Q: What does r²SCAN give for MgZn11Ga [C2/m, no. 12]?
A: The bulk modulus B is 80 GPa.

Q: What does r²SCAN give for Al2Te4O11 [P21/c, no. 14]?
A: The formation energy is -1.73 eV atom⁻¹.

Task: estimate the r²SCAN result for VW4Mo [P-3m1, no. 164] (remark: metallic, and in good metals electrons carry most of the heat).
Answer: ratio of bulk to shear moduli (K/G) 2.13, vl 5.49 km s⁻¹, transverse speed of sound 2.95 km s⁻¹, mean acoustic wave velocity 3.29 km s⁻¹, θ_Debye 394 K and lower limit of lattice thermal conductivity 1.0 W/m-K

Q: What does r²SCAN give for ThIr3B2 [P6/mmm, no. 191]?
A: The average volume per atom is 13.9 Å³/atom.
Measurements on it find a volume of 13.84 Å³/atom (diffraction).

Task: estimate the r²SCAN result for BaMnGa3 [Pm-3m, no. 221].
Answer: occupation n_5p per Ba atom 5.9, Ba 5p-band center vs. EF (occupied states) -13.51 eV, occupation n_3d per Mn atom 5.9, Mn 3d-band center vs. EF (occupied states) -1.98 eV, occupation n_4s per Ga atom 1.4 and Ga 4s-band center vs. EF (occupied states) -5.75 eV

Task: estimate the r²SCAN result for Ag6Au2Sb [Immm, no. 71].
Answer: bulk modulus B 102 GPa

Task: estimate the r2SCAN+rVV10 result for Cs3La2AcSe6 [C2/m, no. 12].
Answer: hole eff. mass (b direction) 1.0 m_0, mh* along a 1.0 m_0 and effective mass of holes along c* 2.9 m_0

Task: estimate the r2SCAN+rVV10 result for SrAu2F12 [P-4m2, no. 115].
Answer: me* in the ab plane 2.1 m_0 and electron effective mass along c 1.5 m_0

Task: estimate the r²SCAN result for La2AuZn4Ge3 [P-4m2].
Answer: CIE 1976 lightness 79, CIE a* 0.00, CIELAB b* (+ yellow, − blue) 1 and colour coordinate C* (CIELAB) 1

Task: estimate the r2SCAN shifted to the HSE06 gap result for LiY3GeS7 [P63].
Answer: long-wavelength refractive index 2.52, electronic contribution to the dielectric constant 6.36, real refractive index (589 nm) 2.66, long-wavelength Δn 0.039, birefringence at a wavelength of 589 nm 0.047 and Abbe no. 14

Q: What does r2SCAN+U give for BiCoF5 [C2/c, no. 15]?
A: The average volume per atom is 15.6 Å³/atom.

Task: estimate the r²SCAN result for Y2Ni3PtAs4 [P-4m2].
Answer: dNN(Ni–As) 2.30 Å, dNN(Pt–As) 2.49 Å and dNN(Y–As) 3.12 Å